Calculated properties

* GaAlO<sub>3</sub> (space group #8): PBEsol volume 10.0 Å3/atom
* CuCoNiGe<sub>2</sub> (space group #6), (2,2) superlattice: r2SCAN volume 12.7 Å3/atom
* tetrataenite (NiFe): MS2 volume 11.0 Å3/atom; vs expt.: volume = 11.49 Å³/atom (diffraction)
* HfTiSi2C4 (space group P3m1), 2 + 2 superlattice: PBEsol volume 12.3 Å3/atom
* MoWGe<sub>2</sub>Si<sub>2</sub> (space group #38), (1,1) superlattice: LDA volume 13.9 Å3/atom
* SnSiGe<sub>2</sub> (space group #115): PBE volume 25.6 Å3/atom
* MnFeCo<sub>2</sub>Pt<sub>2</sub>Ni<sub>2</sub> (space group #99), (1,1) superlattice: PET-OMat-S (machine-learned potential) volume 12.5 Å3/atom
* GeSiO4 (space group P21): PBEsol volume 14.7 Å3/atom